DFT (r2SCAN) gives BaCu4As2 (R-3m) (+1.6% biaxial strain in the (0001) plane) a unit-cell edge length a of 4.258 Å, a unit-cell parameter c of 24.49 Å, a D_calc of 7.014 g/cm3, a nearest-neighbor distance averaged over all atoms of 2.573 Å, a minimum first-shell distance around Cu of 2.421 Å and a longest Cu bond length in the first coordination shell of 3.119 Å. As measured, unstrained BaCu4As2 (R-3m) has a = 4.234, c = 24.475 Å (diffraction).
hybrid DFT (HSE06) gives Si (P43212) a unit-cell edge length a of 5.642 Å, a unit-cell parameter c of 6.785 Å, a D_calc of 2.591 g/cm3, a nearest-neighbor distance averaged over all atoms of 2.358 Å and a closest interatomic contact involving silicon of 2.358 Å. Experiment gives Si (P43212) a = 5.69, c = 6.77 Å (nanostructure, selected-area electron diffraction). Experiment gives Si (phase not stated) a density of 2.33 g/cm³ (77 K).